According to HSE06 hybrid DFT, La4Ni3Pt3Mn2Si8 [C2] has a magnetic moment per atom of 0.41 μB/atom. According to DFT-LDA, a BaI₄(010) slab [No. 2] (film 15.7 angstroms in thickness) has a calculated bandgap energy of 1.52 eV. At the r2SCAN meta-GGA level, LiAlH4 [I41/a] shows an atomic volume of 8.9 A^3/atom. When LiAlH4 (P21/c) is measured, the volume is 11.47 Å³/atom (diffraction). At the HSE06 hybrid DFT level, the (010) surface of Mg2ZrO4 [C2/m] (5.0 Å film) shows an EA of 2.53 eV. At the DFT-LDA level, cobalt incorporated on the nickel sublattice in ScNi₂Zn₁₀ [No. 2] (1 out of 4) (remark: doubtful: it includes the strain energy of another functional's geometry) shows a substitution energy of 0.54 eV. At the r2SCAN meta-GGA level, a SrAuBi₂(100) slab [No. 129] (film 7.1 angstroms in thickness) shows an electron work function of 3.40 eV. According to DFT (PBEsol), a TiTa₈(100) slab [No. 139] (film 19.6 angstroms in thickness) has an electron work function of 3.93 eV. At the DFT (PBEsol) level, PdNiSi₂ [No. 11] shows a D(E) averaged from about 0.4 eV below to about 0.4 eV above E_F of 0.302 states/eV per atom, a Hill-averaged shear modulus G_H of 75.61 GPa, a Young's modulus (Voigt–Reuss–Hill average) of 198.8 GPa, a max. Γ phonon freq. (computed cell) of 401.4 cm-1, a polycrystalline Poisson's ratio ν (Hill average) of 0.315 and a longitudinal sound velocity v_l (polycrystalline) of 6.344 km/s.